DFT results

TiSiC<sub>2</sub> (P3m1), +2% uniaxial strain along [0001]
functional: PET-OMAD-S (machine-learned potential)
atomic volume: 12 Å^3/atom

CdO (Fm-3m)
functional: PBE
atomic volume: 13 Å^3/atom
experiment: volume = 12.94 Å³/atom (diffraction)

rhombohedral LaAlO<sub>3</sub> (R-3c)
functional: r²SCAN
atomic volume: 11 Å^3/atom
experiment: volume = 11.05 Å³/atom (diffraction)

ordered Ga<sub>0.5</sub>In<sub>0.5</sub>As (I-42d)
functional: r²SCAN
atomic volume: 25 Å^3/atom

ZnInAlO<sub>4</sub> (R3m)
functional: PBEsol
atomic volume: 11 Å^3/atom

antifluorite Na<sub>2</sub>Se
functional: vdW-DF
atomic volume: 28 Å^3/atom
experiment: volume = 26.31 Å³/atom (diffraction)

AlB2-type NbB<sub>2</sub> (P6/mmm)
functional: PBE
atomic volume: 9 Å^3/atom

rock-salt MgS (Fm-3m)
functional: RPBE
atomic volume: 18 Å^3/atom
experiment: volume = 17.61 Å³/atom (diffraction)

bcc W, -1% biaxial strain in the (001) plane
functional: GFN1-xTB (tight binding)
atomic volume: 17 Å^3/atom
experiment: unstrained W (Im-3m): volume = 15.85 Å³/atom (diffraction)

B4 ZnO, -1.6% biaxial strain in the (0001) plane
functional: PBEsol
atomic volume: 12 Å^3/atom
experiment: unstrained ZnO (P63mc): volume = 11.80 Å³/atom (diffraction)

B<sub>2</sub>NAs (P-4m2), at 3 GPa
functional: revTPSS
atomic volume: 9 Å^3/atom

L12 Ag<sub>3</sub>In
functional: r²SCAN
atomic volume: 18 Å^3/atom
experiment: volume = 17.79 Å³/atom (diffraction)

CaF2-type PtAl<sub>2</sub>
functional: optB86b-vdW
atomic volume: 17 Å^3/atom
experiment: volume = 17.20 Å³/atom (diffraction)

RbN<sub>3</sub> (P4/mmm), +3% biaxial strain in the (100) plane
functional: r²SCAN
atomic volume: 20 Å^3/atom

zinc-blende GaAs (F-43m), -2.4% uniaxial strain along [110]
functional: LDA
atomic volume: 22 Å^3/atom
experiment: unstrained GaAs (F-43m): volume = 22.59 Å³/atom (diffraction)

CdZnSe2 (P-4m2), -1% uniaxial strain along [001]
functional: PBE+D3(BJ)
atomic volume: 25 Å^3/atom

alpha-GaF<sub>3</sub>
functional: PBEsol
atomic volume: 12 Å^3/atom
experiment: volume = 11.77 Å³/atom (293 K, diffraction)

Cu (Fm-3m)
functional: r²SCAN
atomic volume: 11 Å^3/atom
experiment: volume = 11.81 Å³/atom (diffraction)

NbSiC<sub>2</sub> (P-4m2)
functional: PBE
atomic volume: 12 Å^3/atom

Tl (P63/mmc)
functional: AM05
atomic volume: 30 Å^3/atom
experiment: volume = 28.57 Å³/atom (297 K, diffraction)

NiAs-type SnCu, +1.2% biaxial strain in the (0001) plane
functional: PBEsol
atomic volume: 19 Å^3/atom
experiment: unstrained SnCu (P63/mmc): volume = 19.33 Å³/atom (diffraction)

rock salt RbBr, at 3 GPa
functional: PBE
atomic volume: 37 Å^3/atom
experiment: RbBr (Fm-3m) at ambient pressure: volume = 40.65 Å³/atom (diffraction)

Na2Te (Fm-3m), at 4 GPa
functional: AM05
atomic volume: 28 Å^3/atom
experiment: Na2Te (Fm-3m) at ambient pressure: volume = 32.42 Å³/atom (diffraction)

famatinite Cu<sub>3</sub>SbS<sub>4</sub>
functional: PBEsol
atomic volume: 19 Å^3/atom
experiment: volume = 19.55 Å³/atom (diffraction)

ordered Cs<sub>0.25</sub>Rb<sub>0.75</sub>H (Pm-3m)
functional: PET-OMAD-S (machine-learned potential)
atomic volume: 27 Å^3/atom

WTa<sub>3</sub> (P4/mmm)
functional: PBEsol
atomic volume: 17 Å^3/atom

mixed-valence perovskite AuCsBr3
functional: revPBE+D3(BJ)
atomic volume: 35 Å^3/atom

Ti<sub>2</sub>Cd (I4/mmm)
functional: r²SCAN
atomic volume: 18 Å^3/atom
experiment: volume = 18.36 Å³/atom (diffraction)

tetragonal PtS
functional: LDA
atomic volume: 18 Å^3/atom
experiment: volume = 18.36 Å³/atom (diffraction)

B<sub>6</sub>P (R-3m), -1.2% biaxial strain in the (0001) plane
functional: PET-OMat-S (machine-learned potential)
atomic volume: 9 Å^3/atom

ordered Cd<sub>0.25</sub>Hg<sub>0.75</sub>Te (P-43m)
functional: Stillinger-Weber (force field)
atomic volume: 34 Å^3/atom

W<sub>3</sub>Re (P4<sub>2</sub>/mmc)
functional: PBEsol
atomic volume: 16 Å^3/atom